## SiS<sub>2</sub> (P-3c1)
r2SCAN+D4 results
enthalpy of formation: -0.65 eV atom⁻¹
experimental value: SiS2 (Ibam): formation enthalpy -250.6 kJ/mol (298 K)

## Ba2BiAlO6 (P21/m)
r²SCAN results
net magnetization: 0.00 μ_B/atom

## Nb<sub>3</sub>GaAl<sub>8</sub> (Immm)
GGA-PBEsol results
enthalpy of formation: -0.42 eV atom⁻¹

## B<sub>14</sub>C<sub>12</sub>N<sub>13</sub> (P-3)
r²SCAN results
enthalpy of formation: -0.90 eV atom⁻¹

## Pd<sub>16</sub>BBi<sub>7</sub> (P1)
r²SCAN results
volumetric mass density: 11.98 g/cm³
E<sub>compound</sub> − E<sub>competing</sub> phases: 62 meV per atom
cohesive energy: 3.86 eV atom⁻¹
total DOS at the Fermi energy: 0.37 per eV per atom

## GeSe (Pmn2<sub>1</sub>)
r2SCAN+D4 results
enthalpy of formation: -0.19 eV atom⁻¹
experimental value: GeSe (Pnma): formation enthalpy -50.3 kJ/mol (298.15 K, fluorine combustion calorimetry)

## BaTiF<sub>6</sub> (R-3m)
r²SCAN results
volumetric mass density: 4.34 g/cm³
E<sub>compound</sub> − E<sub>competing</sub> phases: -96 meV per atom
cohesive energy: 5.47 eV atom⁻¹

## LiMg<sub>7</sub>AlV<sub>6</sub>O<sub>15</sub> (P1)
r2SCAN+U results
volumetric mass density: 4.37 g/cm³
E<sub>compound</sub> − E<sub>competing</sub> phases: 36 meV per atom

## Cs2Sc6S9 (P-31m), (0001) surface
r2SCAN+rVV10 results
E<sub>surf</sub>: 0.34 J m-2

## Ba<sub>15</sub>PbThSn<sub>15</sub>O<sub>48</sub> (P1)
B3LYP results
volumetric mass density: 7.08 g/cm³

## ordered In<sub>2</sub>Se<sub>2.5</sub>S<sub>0.5</sub> (C2/m)
r2SCANh results
computed minimum direct energy gap: 0.72 eV
volumetric mass density: 5.77 g/cm³
E<sub>compound</sub> − E<sub>competing</sub> phases: 92 meV per atom

## Zn<sub>2</sub>AlSbN<sub>4</sub> (Pc)
r2SCAN+rVV10 results
net magnetization: 0.00 μ_B/atom

## ZnFe<sub>2</sub>(SeO<sub>4</sub>)<sub>4</sub> (P-1)
r2SCAN+U results
compression modulus: 29 GPa

## Ca<sub>2</sub>Si<sub>5</sub>N<sub>8</sub> (Cc)
an estimate of Ce³⁺'s light (r2SCAN+U ΔSCF and a learned potential's force constants) results
estimated Ce³⁺ Stokes shift: 0.42 eV
estimated bandwidth of each component of the Ce³⁺ emission doublet at 300 K: 263 meV

## Sc<sub>2</sub>V<sub>6</sub>O<sub>9</sub> (C2/m)
HSE results
mean atomic volume: 10.5 Å³ per atom

## AlCrMoO<sub>6</sub> (P4<sub>2</sub>nm)
r2SCAN+U results
volumetric mass density: 5.02 g/cm³
E<sub>compound</sub> − E<sub>competing</sub> phases: 33 meV per atom

## TiSnWO<sub>7</sub> (P2<sub>1</sub>/c)
r2SCAN+rVV10 results
compression modulus: 107 GPa

## Mg<sub>3</sub>Al<sub>2</sub>Ge<sub>3</sub>P<sub>8</sub> (P-4)
HSE results
computed energy band gap: 2.05 eV

## OsC<sub>2</sub>O<sub>2</sub>I<sub>2</sub> (P-1)
HSE results
computed energy band gap: 3.31 eV

## Lu6Y5AgO18 (P-1)
r²SCAN results
G: 59 GPa
elastic modulus (E): 155 GPa

## Ta<sub>2</sub>Co<sub>3</sub>Be (P6<sub>3</sub>/mmc)
r²SCAN results
rms Fermi velocity: 1.81 10⁵ m/s
a-axis plasma frequency: 2.46 eV
b-axis plasma energy ħω_p: 2.46 eV
plasma frequency ω<sub>p</sub> along c: 2.82 eV

## W4Mo5Se20S10 (C2)
HSE06+D3 results
mean atomic volume: 21.7 Å³ per atom

## LiCoAl2 (Fm-3m)
r²SCAN results
volumetric mass density: 4.04 g/cm³
E<sub>compound</sub> − E<sub>competing</sub> phases: 58 meV per atom
cohesive energy: 3.68 eV atom⁻¹
total DOS at the Fermi energy: 0.46 per eV per atom

## HfZrOsAu<sub>2</sub> (I4mm)
r²SCAN results
mean atomic volume: 18.0 Å³ per atom

## La<sub>3</sub>NBr<sub>3</sub> (I4<sub>1</sub>32)
r2SCAN+rVV10 results
enthalpy of formation: -1.87 eV atom⁻¹

## Li<sub>2</sub>InTe<sub>2</sub> (P-3m1)
r²SCAN results
enthalpy of formation: -0.77 eV atom⁻¹

## chalcopyrite InAlAs2 (I-42d)
HSE results
computed minimum direct energy gap: 1.64 eV

## Li<sub>7</sub>BiS<sub>2</sub> (I4<sub>1</sub>/amd)
r2SCAN+rVV10 results
volumetric mass density: 2.99 g/cm³
cohesive energy: 3.07 eV atom⁻¹

## LiNiVO4 (Imma)
r2SCAN+U results
G: 72 GPa
elastic modulus (E): 183 GPa

## Sm<sub>2</sub>ZnNiO<sub>6</sub> (P2<sub>1</sub>/c)
HSE results
remark: 4f levels left out
computed energy band gap: 2.44 eV

## Co<sub>3</sub>B(0 0 1) (I4/mcm)
r²SCAN results
electron work function: 5.04 eV

## α-MnAs
r²SCAN results
enthalpy of formation: -0.45 eV atom⁻¹
experimental value: formation enthalpy -56.9 kJ/mol